Simulation summary

Al2Cu (Immm), (110) surface, 11.3 Å film
functional: DFT (PBEsol)
remark: doubtful: it includes the strain energy of another functional's geometry
surface energy σ: 0.89 J/m²

CuAg3Br4 (P-43m, cubic)
functional: r²SCAN+D4
optical birefringence (extraordinary minus ordinary): 0.000

Hf4C3N (R-3m, rhombohedral), V_C^{0} center (site 1 of 2), 32-atom cell
functional: DFT (PBE)
density of states within about 0.4 eV of the Fermi energy: 0.201 states/eV per atom

GeSn3Si2N8 (C2)
functional: HSE06 hybrid DFT
calculated width of the largest electronic gap close to E_F: 2.413 eV
calculated energy gap between occupied and unoccupied states: 2.413 eV

Ti4Co4SbAs3 (P-43m, cubic), Ta_Ti center (site 1 of 2), 1 in 8
functional: optB86b-vdW
remark: doubtful: it includes the strain energy of another functional's geometry
substitution energy E_sub: 1.62 eV

Sr2Ca2SiGe (Pmn21), Y substituting for Ca (next to 1 Ge and 3 Si), 1 in 8
functional: AM05
remark: doubtful
total spin magnetic moment of the cell: 0.002 Bohr magnetons
maximum atom-resolved spin moment: 0.000 Bohr magnetons

Al3As2P (P3m1, trigonal)
functional: r2SCAN meta-GGA
unit-cell edge length a: 3.966 Å
unit cell dimension c: 9.711 Å

Mo3TlTe3 (P63/m, hexagonal)
functional: DFT (PBE)
volume: 27.6 Å^3/atom
experiment: volume = 25.20 Å³/atom (diffraction)

Nb2CN (P-3m1, trigonal), C_N^{0} center, 36-atom cell, from the pure elements
functional: DFT (PBEsol)
E_form: 1.82 eV

GeBiSbTe4 (R3m, rhombohedral)
functional: SCAN
remark: doubtful: it includes the strain energy of another functional's geometry
enthalpy of formation: -0.07 eV/atom

B3BiAsSb (P3m1), (11-20) surface, 3.7 Å film
functional: HSE06 hybrid DFT
electron affinity: 3.64 eV

InCu3O2 (P2, monoclinic)
functional: DFT (PBEsol)
unit-cell edge length a: 4.651 Å
lattice constant b: 4.185 Å
unit cell dimension c: 9.545 Å
ρ: 6.192 g/cc
mean nearest-neighbor separation: 1.911 Å
β (conventional cell): 103.0 °